{"formula": "tetragonal ZnIn2Se4", "sg": "P-42m, No. 111", "xc": "DFT-LDA", "theoretical min. direct gap [eV]": 0.885, "expt.": "ZnIn2Se4 (alloy, I-42m): smallest direct gap = 1.82 eV"}
{"formula": "TiCo2Ge", "sg": "Fm-3m", "case": "-1% biaxial strain in the (110) plane", "xc": "DFT-LDA", "density of states N(E) averaged over approximately E_F ± 0.2 eV [states/eV per atom]": 0.934, "average v_F [10⁵ m/s]": 1.834, "spin polarization around the Fermi energy [%]": -17.52, "maximum spin magnetic moment on a single atom [μB]": 0.667}
{"formula": "Cd2HgZnTe4", "sg": "P3m1", "xc": "HISS", "K_0 [GPa]": 45}
{"formula": "TiPdGe", "sg": "Pnma", "xc": "DFT-LDA", "ΔE_f [eV atom⁻¹]": -0.80}
{"formula": "tetragonal Au3BiS4", "sg": "I-42m, No. 121", "xc": "HSE06 hybrid DFT", "theoretical energy band gap [eV]": 0.00}
{"formula": "IrPd", "sg": "P4/mmm", "xc": "vdW-DF", "K_0 [GPa]": 217}
{"formula": "cubic Mo6PtCu", "sg": "Pm-3, No. 200", "xc": "PET-OMAD-S (machine-learned potential)", "VRH shear modulus G [GPa]": 103.4, "polycrystalline Young's modulus (Hill) [GPa]": 272.6, "elastic stiffness constant C11 [GPa]": 450.4, "elastic stiffness constant C12 [GPa]": 150.3, "elastic stiffness constant C44 [GPa]": 80.21, "Poisson's ratio (Hill)": 0.319}
{"formula": "tetragonal Ta3ZrW2", "sg": "P4/mmm, No. 123", "xc": "HSE06 hybrid DFT", "softest optical mode frequency at q = 0 (negative if unstable) [1/cm]": 50.91}
{"formula": "TaAu", "sg": "P4/mmm", "case": "3 + 3 superlattice", "xc": "SCAN", "cell volume per atom [Å³ per atom]": 17.1}
{"formula": "orthorhombic LaYSc2Sb2", "sg": "Imma, No. 74", "xc": "HSE06 hybrid DFT", "v_L (polycrystal) [km/s]": 4.738, "transverse sound velocity v_t of the polycrystalline aggregate [km/s]": 2.751, "θ_D from the mean sound velocity [K]": 302.9}
{"formula": "BeZnCd4S6", "sg": "Cm", "xc": "r2SCAN meta-GGA", "theoretical energy band gap [eV]": 2.17}
{"formula": "monoclinic Cu2In2SeSTe2", "sg": "C2, No. 5", "xc": "HSE06 hybrid DFT", "electron band mass [m0]": 0.10}
{"formula": "hexagonal LiBaAs", "sg": "P-6m2, No. 187", "xc": "DFT (PBEsol)", "lattice constant a [Å]": 4.481, "unit cell dimension c [Å]": 4.517, "density ρ [g cm⁻³]": 4.635, "average distance from each atom to its closest neighbor [Å]": 2.869}
{"formula": "tetragonal Be2Mg2STe3", "sg": "P-4m2, No. 115", "xc": "DFT (PBEsol)", "elastic stiffness constant C33 [GPa]": 83.42, "elastic stiffness constant C44 [GPa]": 14.43, "Poisson's ratio (Hill)": 0.345, "v_L (polycrystal) [km/s]": 4.311, "transverse sound velocity v_t of the polycrystalline aggregate [km/s]": 2.095, "θ_D from the mean sound velocity [K]": 240.3}
{"formula": "orthorhombic PdSnBi2", "sg": "Cmmm, No. 65", "case": "same cell size and shape as PdSnSb2", "xc": "r2SCAN meta-GGA", "remark": "doubtful", "average v_F [10⁵ m/s]": 8.918}
{"formula": "tetragonal PdO", "sg": "P42/mmc, No. 131", "case": "under uniaxial strain of +3% in the [001] direction", "xc": "r2SCAN0", "energy relative to the unstrained structure [meV atom⁻¹]": 9.599, "tension-positive uniaxial stress [GPa]": 7.987}
{"formula": "tetragonal YC2", "sg": "I4/mmm, No. 139", "case": "biaxial ε_∥ = -2%, (001) plane", "xc": "r2SCAN meta-GGA", "cell volume per atom [Å³ per atom]": 13.4, "expt.": "unstrained YC2 (I4/mmm): volume = 13.95 Å³/atom (diffraction)"}
{"formula": "tetragonal CuGa5Te8", "sg": "P-42m, No. 111", "xc": "r2SCAN meta-GGA", "theoretical min. direct gap [eV]": 0.653}
{"formula": "BaTeF6", "sg": "Fm-3m", "xc": "HSE06 hybrid DFT", "cell volume per atom [Å³ per atom]": 25.3, "expt.": "BaTeF6 (Fdd2): volume = 16.11 Å³/atom (diffraction)"}
{"formula": "ScAuS2", "sg": "R3m", "xc": "PET-MAD-S 1.6 (machine-learned potential)", "energy difference ΔE with respect to the R-3m phase [meV atom⁻¹]": 131.7}
{"formula": "cubic VTaNbIr", "sg": "F-43m, No. 216", "xc": "DFT (PBEsol)", "remark": "doubtful", "average v_F [10⁵ m/s]": 2.712}
{"formula": "tetragonal Sc2GaN3", "sg": "I4/mmm, No. 139", "case": "biaxial ε_∥ = -1%, (001) plane", "xc": "PET-OMAD-S (machine-learned potential)", "cell volume per atom [Å³ per atom]": 10.5}
{"formula": "monoclinic InAt3", "sg": "C2/m, No. 12", "xc": "DFT-LDA", "cell volume per atom [Å³ per atom]": 40.7}
{"formula": "orthorhombic BaPbLu4O8", "sg": "Amm2, No. 38", "case": "biaxial ε_∥ = +3%, (001) plane", "xc": "r2SCAN meta-GGA", "lattice constant a [Å]": 11.56, "unit cell dimension b [Å]": 3.445, "unit cell dimension c [Å]": 10.73, "density ρ [g cm⁻³]": 9.116, "average distance from each atom to its closest neighbor [Å]": 2.273, "shortest Pb nearest-neighbour distance [Å]": 2.388}